formula & symmetry & system & method & remark & result & experiment \\
\hline
L21 NbRu$_{2}$Al & - & lead dopant on a ruthenium site, 1 in 16 & BEEF-vdW & - & density of states within about 0.4 eV of the Fermi energy 0.434 states/eV per atom & - \\
TaNbVO6 & Cm & - & HSE06 hybrid DFT & - & avg. distance from Ta to its 6 NNs 2.012 Å; avg. distance from Nb to its 6 NNs 2.014 Å & - \\
rhombohedral Au$_{3}$O$_{2}$ & R$\bar{3}$m, no. 166 & - & DFT (PBEsol) & - & density of states within about 0.4 eV of the Fermi energy 0.412 states/eV per atom & - \\
TiSnS4 & P21/c & (001) surface, 6.1 Å film & HISS & doubtful: the cells may differ in a second way, such as a distortion that only some of them made, so their differences needn't come from the stated change & calculated minimum vertical band gap 2.163 eV & - \\
trigonal Li$_{6}$NCl$_{3}$ & P$\bar{3}$m1, no. 164 & - & HSE12 & - & calculated minimum vertical band gap 3.708 eV & - \\
monoclinic Mg$_{4}$Hg$_{6}$Te$_{5}$S$_{3}$Se$_{2}$ & C2, no. 5 & - & r2SCAN meta-GGA & - & enthalpy of formation -0.62 eV/atom & - \\
(010) monoclinic Zr$_{2}$N$_{2}$O surface & C2/m, no. 12 & 8.5 Å film & HSE06 hybrid DFT & - & calculated minimum vertical band gap 2.505 eV & - \\
rhombohedral indium oxide & - & - & HSE06 hybrid DFT & - & calculated energy gap 2.76 eV & optical gap 3.7 eV (corundum (α)) \\
orthorhombic barium titanate & C222$_{1}$, no. 20 & molybdenum dopant on a titanium site (site 1 of 2), 1 in 6 & r2SCAN meta-GGA & - & unit cell dimension a 5.749 Å; unit-cell edge length b 9.959 Å; unit-cell parameter c 13.99 Å; average bond length at the dopant site (6 nearest neighbors) 2.014 Å; change in cell volume per atom 0.274 % & - \\
monoclinic HfTiS$_{4}$ & C2/m, no. 12 & 2D sheet, 1 layer & HISS & - & electron affinity (EA) 5.40 eV & - \\
trigonal BaMnPtO$_{6}$ & P312, no. 149 & neutral oxygen vacancy defect, 27-atom cell & HSE06 hybrid DFT & - & calculated maximum gap around the Fermi energy 0.710 eV; calculated occupied-unoccupied gap 0.692 eV; total magnetic moment per cell 5 μB; largest atomic spin magnetic moment 2.878 μB & - \\
(11$\bar{2}$0) trigonal CoNiCu$_{6}$ surface & P3m1, no. 156 & 3.7 Å film & HSE06 hybrid DFT & - & net spin moment 0.37 μB/atom & - \\
monoclinic Cd$_{4}$HgS$_{3}$Te$_{2}$ & Cm, no. 8 & antimony dopant on a tellurium site (site 1 of 2), 1 in 6 & HSE06 hybrid DFT & doubtful: it includes the strain energy of another functional's geometry & substitution energy 1.72 eV & - \\
orthorhombic Mg$_{2}$Rh$_{5}$B$_{4}$ & Fmmm, no. 69 & nitrogen dopant on a boron site, 25% N & mBEEF & - & density of states within about 0.4 eV of the Fermi energy 0.321 states/eV per atom & - \\
(110) tetragonal Ti$_{5}$Mn$_{4}$Cu surface & P4/mmm, no. 123 & 8.4 Å film & DFT (PBEsol) & - & work function 4.57 eV & - \\
orthorhombic copper(I) dicyanamide & Cmcm, no. 63 & tin dopant on a copper site, 1 in 6 & r²SCAN+D3(BJ)-ATM & doubtful: the cell isn't fully relaxed & total magnetic moment per cell 0.625 μB; largest atomic spin magnetic moment 0.087 μB & - \\
orthorhombic In$_{6}$P$_{4}$SbAs & C222, no. 21 & - & DFT (PBEsol) & - & K$_{0}$ 59 GPa & - \\
YScAg4 & P4/mmm & - & r²SCAN+rVV10 & - & cell volume per atom 19.6 Å³ per atom & - \\
RuIr2Co & I4/mmm & - & DFT (PBEsol) & doubtful: the cells may be in different spin or electronic states, so their differences needn't come from the stated change & net spin moment 0.10 μB/atom & - \\
(100) tetragonal AuSn$_{5}$P$_{4}$ surface & I4/mmm, no. 139 & 7.8 Å film & HSE06 hybrid DFT & - & work function 4.74 eV & - \\
triclinic Zn$_{2}$MnNbO$_{6}$ & P1, no. 1 & - & r2SCAN meta-GGA & - & transverse sound velocity v$_{t}$ of the polycrystalline aggregate 3.573 km/s; Debye characteristic temperature from elastic data 539.8 K & - \\
tetragonal Al$_{3}$NP$_{2}$ & P$\bar{4}$m2, no. 115 & neutral phosphorus antisite on the aluminum site (site 2 of 3), 48-atom cell & r2SCAN meta-GGA & - & mean outward relaxation of the nearest neighbours around the defect -0.041 Å; greatest distance moved by any host atom 0.093 Å & - \\
(100) orthorhombic YCoGe$_{2}$ surface & Cmcm, no. 63 & 8.2 Å film & r2SCAN meta-GGA & - & calculated energy gap 0.00 eV & - \\
monoclinic tellurium & C2, no. 5 & - & rVV10 & - & Hill-averaged shear modulus G$_{H}$ 16.22 GPa; Hill-averaged Young's modulus 40.79 GPa; Poisson's ratio (Hill) 0.258; speed of sound (longitudinal, polycrystalline) 2.886 km/s; transverse sound velocity v$_{t}$ of the polycrystalline aggregate 1.650 km/s; Debye characteristic temperature from elastic data 166.0 K & Te (P3121): Young's modulus 41 GPa, longitudinal speed of sound 2610 m/s, or 2.61 km/s, Debye temperature 153 K (low-temperature value); Te (P3221): transverse speed of sound 1.41 km/s (polycrystal, 98% dense, ultrasonic pulse-echo); Te (hexagonal, P3121): Poisson's ratio 0.33; Te (trigonal, P3121): shear modulus 16 GPa \\
cubic Ti$_{2}$NbIn & Fm$\bar{3}$m, no. 225 & - & PET-OMAD-S (machine-learned potential) & - & enthalpy of formation -0.13 eV/atom & - \\
monoclinic Y$_{4}$SnSbSe$_{2}$ & P2/m, no. 10 & - & r2SCAN meta-GGA & - & K$_{0}$ 66 GPa & - \\
triclinic Zr$_{3}$Se$_{4}$ & P$\bar{1}$, no. 2 & - & r2SCAN meta-GGA & - & cell volume per atom 22.8 Å³ per atom & - \\
BaMgAg & - & (001) thin film, about 9 Å thick (on the ordered crystal's own axes) & HSE06 hybrid DFT & - & calculated energy gap 0.00 eV & - \\
MnGaAl2 & I4/mmm & (100) surface, 5.6 Å film & DFT (PBEsol) & - & density of states within about 0.2 eV of the Fermi energy 0.586 states/eV per atom; largest atomic spin magnetic moment 2.583 μB & - \\
monoclinic Mo$_{2}$VSe$_{6}$ & Cm, no. 8 & 2D sheet, 1 layer & HSE06 hybrid DFT & - & largest atomic spin magnetic moment 1.333 μB & - \\
full-Heusler FeCo$_{2}$Ga & - & scandium dopant on an iron site, 1 in 8 & MACE-MPA-0 (machine-learned potential) & - & substitution energy -0.39 eV & - \\
monoclinic hafnium trisulfide & P2$_{1}$/m, no. 11 & magnesium dopant on a hafnium site, 12.5% Mg & HSE06+D3 & doubtful: the cells may be in different spin or electronic states, so their differences needn't come from the stated change & average bond length at the dopant site (8 nearest neighbors) 2.763 Å; change in cell volume per atom 1.649 % & - \\